At the r2SCANh level, haydeeite (Cu<sub>3</sub>Mg(OH)<sub>6</sub>Cl<sub>2</sub>) shows a lattice constant a of 6.225 Å and a lattice constant c of 5.771 Å. As measured, it has a = 6.273, c = 5.747 Å (293 K, diffraction). At the revPBE level, perovskite YTiO3 in Pnma shows a lattice constant a of 5.731 Å, a lattice constant b of 7.739 Å and a lattice constant c of 5.364 Å. Measurements on it find a = 5.672 Å (295 K, X-ray diffraction, on the paper's own axes). According to GGA-PBEsol, BaSm<sub>2</sub>ZnO<sub>5</sub> in Pnma, #62 has a lattice constant a of 12.475 Å, a lattice constant b of 5.769 Å and a lattice constant c of 7.160 Å. When BaSm2ZnO5 (Pnma) is measured, a = 7.204, b = 12.588, c = 5.812 Å (orthorhombic green phase (BaY2CuO5 type), (Pbnm setting, x-ray powder Rietveld refinement, on the paper's own axes). According to vdW-DF-cx, zinc-blende ZnS in F-43m has a lattice constant a of 5.373 Å. Experimentally, ZnS (F-43m) has a = 5.41 Å (cubic, 300 K). At the GGA-PBE level, wolframite nickel tungstate shows a lattice constant a of 4.616 Å, a lattice constant b of 5.713 Å, a lattice constant c of 4.955 Å and a cell angle β of 90.06 degrees. Measurements on it find a = 4.599, b = 5.661, c = 4.907 Å (powder, on the paper's own axes). According to PBE0, Zr5Sn3 in P63/mcm has a lattice constant a of 8.490 Å and a lattice constant c of 5.766 Å. In the lab, Zr5Sn3 (P63/mcm) shows a = 8.46, c = 5.78 Å (D8_8 type, single crystal, X-ray diffraction). At the PBE+U level, manganese phosphorus triselenide in R-3, #148 shows a lattice constant a of 6.469 Å and a lattice constant c of 23.158 Å. When it is measured, a = 6.387, c = 19.996 Å (rhombohedral layered van der Waals, hexagonal setting, diffraction). At the HSE06+D3 level, fluorite-type LaH2 in Fm-3m shows a lattice constant a of 5.566 Å. Measurements on LaH2 (Fm-3m) find a = 5.667 Å (diffraction). According to GGA-PBE, CsYCdSe3 in Cmcm has a lattice constant a of 4.300 Å, a lattice constant b of 16.365 Å and a lattice constant c of 11.206 Å. In the lab, CsYCdSe3 (Cmcm) shows a = 4.239, b = 15.819, c = 11.064 Å (153 K, diffraction, on the paper's own axes). According to GGA-PBEsol, sodium ditungstate in Cmce, #64 has a lattice constant a of 7.224 Å, a lattice constant b of 11.919 Å and a lattice constant c of 14.794 Å. As measured, it has a = 7.216, b = 11.899, c = 14.716 Å (diffraction, on the paper's own axes). According to B3LYP, AsSeI in P2<sub>1</sub>/c, #14 (remark: it relaxed far from the starting structure) has a lattice constant a of 11.903 Å, a lattice constant b of 5.064 Å, a lattice constant c of 16.309 Å and a cell angle β of 141.65 degrees. At the BEEF-vdW level, tetragonal bismuth oxybromide in P4/nmm, #129 shows a lattice constant a of 3.981 Å and a lattice constant c of 8.967 Å. Experimentally, BiOBr (P4/nmm) has a = 3.93 Å (tP6). At the r²SCAN level, Na<sub>2</sub>Ti<sub>2</sub>As<sub>2</sub>O in I4/mmm, #139 shows a lattice constant a of 4.063 Å and a lattice constant c of 15.180 Å. Measurements on Na2Ti2As2O (I4/mmm) find a = 4.081, c = 15.331 Å (anti-K2NiF4 type, 310 K, powder neutron diffraction). At the r2SCANh level, Tm<sub>2</sub>CdS<sub>4</sub> in Fd-3m, #227 shows a lattice constant a of 11.102 Å. Experimentally, it has a = 11.1 Å (spinel). At the rev-vdW-DF2 level, Ba2YCu3O7 in Pmmm shows a lattice constant a of 3.804 Å, a lattice constant b of 3.907 Å and a lattice constant c of 11.628 Å. Experiment gives it a = 3.813, b = 3.88, c = 11.633 Å (diffraction, on the paper's own axes). According to MS2, CdCl2-type cobalt chloride in R-3m, #166 has a lattice constant a of 3.560 Å and a lattice constant c of 18.444 Å. In the lab, CoCl2 (R-3m) shows a = 3.544 Å (CdCl2 type). At the revPBE+D3 level, La<sub>3</sub>CuO<sub>2</sub>S<sub>3</sub> in Pnma, #62 shows a lattice constant a of 13.909 Å, a lattice constant b of 3.894 Å and a lattice constant c of 12.368 Å. As measured, it has a = 14.032, b = 3.934, c = 12.521 Å (diffraction, on the paper's own axes). According to PBE0, alpha-bismuth triborate has a lattice constant a of 6.911 Å, a lattice constant b of 5.385 Å, a lattice constant c of 6.595 Å and a cell angle β of 105.39 degrees. As measured, BiB3O6 (C2) has a = 7.116, b = 4.993, c = 6.508 Å (monoclinic, crystal structure from earlier work, on the paper's own axes). At the PBE+D3 level, LaNi in Cmcm, #63 shows a lattice constant a of 3.796 Å, a lattice constant b of 10.625 Å and a lattice constant c of 4.339 Å. When it is measured, a = 3.907, b = 10.81, c = 4.396 Å (on the paper's own axes). According to vdW-DF2, rock-salt ThN in Fm-3m has a lattice constant a of 5.292 Å. Measurements on it find a = 5.155 Å (B1 (NaCl)). At the revTPSS level, kesterite-type copper zinc germanium sulfide shows a lattice constant a of 5.319 Å and a lattice constant c of 10.555 Å. Experiment gives it a = 5.343, c = 10.511 Å (295 K, neutron powder Rietveld refinement). According to r²SCAN, zircon-type yttrium orthovanadate has a lattice constant a of 7.132 Å and a lattice constant c of 6.293 Å. As measured, YVO4 (I41/amd) has a = 7.12, c = 6.29 Å (zircon). According to rev-vdW-DF2, AlB2-type MnB2 in P6/mmm has a lattice constant a of 2.990 Å and a lattice constant c of 2.942 Å. In the lab, it shows a = 3.009, c = 3.037 Å (hexagonal). At the vdW-DF2 level, Cu2MnAl Heusler alloy in Fm-3m shows a lattice constant a of 6.064 Å. Measurements on it find a = 5.9 Å.